Calculated properties

According to LDA, HfS2 (Pa-3, #205) has a calculated smallest direct gap of 0.620 eV.

At the PBE0 level, CuAu-ordered InCuS2 (P-4m2, #115) ((001) plane strained biaxially by +1.6%) shows a calculated smallest direct gap of 1.246 eV and a median energy of the optical transitions of 5.990 eV. In experiments on unstrained InCuS2 (I-42d), the band gap is 1.5 eV (optical absorption and thermoreflectance).

At the DD-RSH-CAM level, InCdRbI4Br2 (C2, #5) ((001) plane strained biaxially by +1.5%) shows a calculated smallest direct gap of 4.104 eV.

At the DD-RSH-CAM level, spinel Mg2GeO4 (pressurized to 7.5 GPa) shows a calculated smallest direct gap of 7.620 eV. Experimentally, Mg2GeO4 (spinel, Fd-3m) has an optical gap of 5.1 eV (film, spectroscopic ellipsometry).

At the HSEsol level, C8H9NSe (P-1, #2) shows a calculated smallest direct gap of 2.881 eV.

At the HSE06+D3(BJ) level, BiIn2ScTe6 (Cm) shows a calculated smallest direct gap of 1.185 eV.

At the AK13 level, Pb3ZnS2Te2 (P3m1) shows a calculated smallest direct gap of 2.199 eV.

At the HSE06 level, Y4Cu4Se3STe4 (Pm) shows a calculated smallest direct gap of 2.017 eV and a hole mass (harmonic mean over directions) of 0.352 m_e.

According to RS-DDH, YbLaH2O4 (Pm, #6) ((100) plane strained biaxially by -1.6%) (remark: 4f levels left out) has a calculated smallest direct gap of 6.362 eV and a median energy of the optical transitions of 12.48 eV.

At the RS-DDH level, Mg3TeSe2 (Immm, #71) (+2% biaxial strain in (010), no Poisson relaxation) shows a calculated smallest direct gap of 1.530 eV.

At the vdW-DF-C09 level, Lu2S3 (R-3m) shows a calculated smallest direct gap of 2.539 eV.

According to rev-vdW-DF2, Ge2TiSe2Te2 (C2/m, #12) (at the lattice parameters of Ge2SnSe2Te2) (remark: doubtful: the gap is so narrow that the bands may be crossed or inverted) has a calculated smallest direct gap of 0.279 eV.